First-principles data

cubic AlLaO$_3$ in Pm$\bar{3}$m, No. 221 (on the lattice of YAlO3) was studied in DFT (PBE), where its shear modulus (Hill average) equals 163.8 GPa, its Young's modulus (Hill average) equals 407.7 GPa, its elastic constant C11 equals 453.2 GPa, its elastic constant C12 equals 172.3 GPa and its elastic constant C44 equals 181.5 GPa.
MgGeN$_2$ in P3m1, No. 156 was studied in MACE-MPA-0+D3(BJ) (machine-learned potential), where its lowest optical phonon at the zone centre (negative if imaginary) equals 146.2 cm⁻¹.
Within DFT (LDA), γ-AlTi (-1.2% biaxial strain in the (100) plane) is found to have a volume of 15 Å³/atom.
Ga$_2$Ni$_2$Bi$_2$O$_9$ in Pbam, No. 55 was studied in DFT (r2SCAN), where its magnetic moment equals 0.1 μB/atom.
Within PBE+D3(BJ), TaMoS2Se2 in P3m1 (-1.5% biaxial strain in the (0001) plane) is found to have a density of states within about 0.4 eV of the Fermi level of 0.363 states/eV per atom, an energy relative to the unstrained cell of 7.078 meV/atom and a mean in-plane stress, positive in tension of -3.742 GPa.
pyrochlore Lu2Ti2O7 in Fd-3m was studied in MACE-MPA-0 (machine-learned potential), where its longitudinal speed of sound in a polycrystal equals 6.714 km/s, its transverse speed of sound in a polycrystal equals 3.692 km/s and its elastic Debye temperature equals 543.2 K.
AlSc$_2$YN$_4$ in C2, No. 5 (+0.75% biaxial strain in the (100) plane) was studied in DFT (PBEsol), where its lattice constant a equals 6.325 Å, its lattice constant b equals 12.73 Å, its lattice constant c equals 5.579 Å, its density equals 4.727 g/cm³, its mean distance to the nearest neighbour equals 2.161 Å and its shortest distance from Sc to its first shell of neighbours equals 2.140 Å.
Within DFT (LDA), Zr2GeSiO8 in Pmmm is found to have an electron effective mass of 0.32 m_e.
cubic PbCsBr$_3$ in Pm$\bar{3}$m, No. 221 (+0.75% shear strain between [001] and [110]) was studied in DFT (PBE), where its mean distance to the nearest neighbour equals 3.252 Å, its shortest distance from Cs to its first shell of neighbours equals 4.239 Å and its longest distance from Cs to its first shell of neighbours equals 4.261 Å.
Within DFT (PBEsol), AlCu$_2$Se$_2$ in I4/mmm, No. 139 is found to have a density of states within about 0.2 eV of the Fermi level of 0.376 states/eV per atom, a Drude plasma energy (mean over directions) of 4.264 eV, a Drude plasma energy (in the basal plane) of 4.188 eV, a Drude plasma energy (along c) of 4.411 eV, a resistivity times mean free path, ρλ (mean over directions) of 15.99 10⁻¹⁶ Ω m² and a resistivity times mean free path, ρλ (in the basal plane) of 16.19 10⁻¹⁶ Ω m².
Within MACE-MPA-0 (machine-learned potential), NbRuPb$_2$O$_6$ in P4/mmm, No. 123 is found to have a volume of 14 Å³/atom.
When Si3N4 (P31c) is measured, the volume is 10.49 Å³/atom (diffraction). Within DFT (PBEsol), α-Si3N4 in P31c is found to have a volume of 11 Å³/atom.
Measurements on GeSe (Pnma) find a bulk modulus of 37.9 GPa. alpha-GeSe was studied in rev-vdW-DF2, where its bulk modulus equals 28 GPa.
Within HSE06@PBE, NbInC$_2$ in P6$_3$mc, No. 186 (-1.2% biaxial strain in the (11-20) plane) is found to have a calculated smallest direct gap of 1.670 eV.
Within SevenNet-l3i5 (machine-learned potential), ZnGaInO$_4$ in R3m, No. 160 (-2.4% biaxial strain in the (0001) plane) is found to have a lowest optical phonon at the zone centre (negative if imaginary) of 82.11 cm⁻¹.
ordered CuGa$_{0.5}$Al$_{0.5}$Se$_2$ in I$\bar{4}$, No. 82 (-0.5% uniaxial strain along [001]) was studied in DFT (PBE), where its hole mass (harmonic mean over directions) equals 0.187 m_e.